How well do first-principles methods describe Th3P4-type La3Se4?

Electron-phonon coupling. Calculations give 1.56 with DFT-r2SCAN. Experiment gives 0.87 (by McMillan's formula, Tc and heat capacity).

Resistivity at 300 K. Calculations give 350 μΩ cm with DFT-r2SCAN and 355.2 μΩ cm with phonons alone in r2SCAN, at 300 K. Measurements give 360 μΩ cm (cubic, 300 K).